First-principles data

CdI2, sheet by HSE06@PBE => computed VBM–CBM gap 3.36 eV
Ag2AlCu (P-6m2), at 4 GPa by PET-OMAD-S (machine-learned potential) => volume 14.6 Å^3/atom
W3Ta5 (Cmm2), on the lattice of W3Mo5 by r2SCAN meta-GGA => average nearest-neighbour interatomic distance 2.704 Å, avg. NN distance at the Ta site (8 neighbors) 2.751 Å
CoFe (Imma) by RPBE => net magnetization 2.07 μ_B/atom [observed: CoFe (ordered CsCl type, Pm-3m): saturation moment per atom 2.5 μB (298 K, atomically ordered, approximate value)]
AsCd2Cl (R3m) by PBE+D3(BJ) => volume 29.2 Å^3/atom
BiO6Pb2Ta (Pmm2) by DFT-LDA (remark: doubtful: it includes the strain energy of another functional's geometry) => formation energy -1.92 eV per atom
MoNaOS (R3m) by PW91 (remark: doubtful: it includes the strain energy of another functional's geometry) => formation energy -1.21 eV per atom
Ni3PtSi4 (Pm), -0.5% biaxial strain in the (001) plane by DFT (PBEsol) => cell length a 5.192 Å, cell length b 3.389 Å, unit-cell parameter c 5.698 Å, density 8.008 g/cm^3, average nearest-neighbour interatomic distance 2.296 Å, distance from platinum to the closest atom in its first coordination shell 2.363 Å
GaInSSe (P-6m2) by PBE+D3(BJ) => volume 25.3 Å^3/atom
CGeSi4Sn2 (Cm), -0.75% biaxial strain in the (001) plane by r2SCAN meta-GGA => cell length a 14.36 Å, cell length b 3.839 Å, unit-cell parameter c 6.728 Å, density 4.370 g/cm^3, average nearest-neighbour interatomic distance 2.200 Å, distance from carbon to the closest atom in its first coordination shell 1.928 Å
tantalum(IV) carbide (TaC) (F-43m) by r²SCAN+D3(BJ)-ATM => volume 13.9 Å^3/atom [observed: TaC (Fm-3m): volume 11.04 Å³/atom (diffraction)]
hafnium(IV) silicate (HfSiO4) (Cmmm), -1% biaxial strain in the (001) plane by PET-OMAD-S (machine-learned potential) (remark: without LO-TO splitting) => highest Γ-point phonon frequency 870 cm⁻¹ [observed: unstrained HfSiO4 (I41/amd): highest zone-centre phonon 1018 cm⁻¹ (Raman spectroscopy)]
BiSbSe3, nanosheet by PBE+D3(BJ) (remark: doubtful) => electron affinity 4.94 eV
rock salt sodium iodide by HSE06@PBE => computed VBM–CBM gap 4.64 eV [observed: band gap 5.9 eV (rock salt, mostly low-temperature values)]
Nb2O6PbSr (P4/mmm) by DFT (PBE) => D(E) averaged from about 0.2 eV below to about 0.2 eV above EF 0.324 states/eV per atom
AlGaO3 (I4/mcm) by HSEsol => computed minimum direct band gap 1.912 eV [observed: AlGaO3 (alloy, R-3c): band gap 6.45 eV (film, XPS energy-loss onset)]
Ga3AlAs3Sb (Cm), +1.6% uniaxial strain along [001], other dimensions held by r2SCAN meta-GGA => CBM effective mass 0.07 m_0
GeSc2Se2Te2 (P1) by HSE06 hybrid DFT (remark: doubtful: it includes the strain energy of another functional's geometry) => ΔE vs. Imm2 order 26.93 meV atom⁻¹
ordered W0.5Mo0.5O3 (P21), -2% biaxial strain in the (001) plane by DFT (PBEsol) => first-shell O bond distance (max.) 2.115 Å, lattice strain perpendicular to the (001) planes 3.067 %
CaSrNF (R3m), +1% biaxial strain in the (0001) plane by GW (G0W0 from PBE) => computed VBM–CBM gap 2.89 eV
Mo3InSe3 (P63/m) by DFT-LDA => volume 20.5 Å^3/atom
Br6CaPd (R-3) by DFT (PBE) => volume 30.0 Å^3/atom
orthorhombic MgGeN2 (Pna21), -0.75% uniaxial strain along [001] by HSE06@PBE => computed VBM–CBM gap 4.08 eV [observed: MgGeN2 (Pna21): band gap 4.28 eV (film, optical transmittance)]
Pb2Sn2S3Se (Cm) by SevenNet-l3i5 (machine-learned potential) => K0 36 GPa